Within SevenNet-l3i5 (machine-learned potential), monoclinic Na4K2I5Cl (space group C2/m, #12) is found to have a volume of 36.6 Å³/atom.

orthorhombic Au12In3Sb (space group Fmm2, #42) was studied in DFT (r2SCAN), where its volume equals 18.7 Å³/atom.

rhombohedral Cd2BiSbO6 (space group R-3, #148) was studied in DFT (r2SCAN), where its volume equals 14.3 Å³/atom.

Within r2SCAN+SOC, MgZnGaAl2 (space group I4mm) is found to have a volume of 18.0 Å³/atom.

In experiments on unstrained LaCuO2 (R-3m), the volume is 18.10 Å³/atom (diffraction). Within DFT (PBEsol), 3R-LaCuO2 (+1.6% biaxial strain in the (10-10) plane) is found to have a volume of 18.0 Å³/atom.

Within DFT (PBEsol), tetragonal TaPd2Cu (space group P4/mmm, #123) is found to have a volume of 14.4 Å³/atom.

cubic CsSrH3 (space group Pm-3m, #221) (+2% uniaxial strain along [001]) was studied in DFT (r2SCAN), where its volume equals 23.3 Å³/atom.

Ga2AlPAs2 (space group Imm2) (-2% biaxial strain in the (010) plane) was studied in SevenNet-0 (machine-learned potential), where its volume equals 22.1 Å³/atom.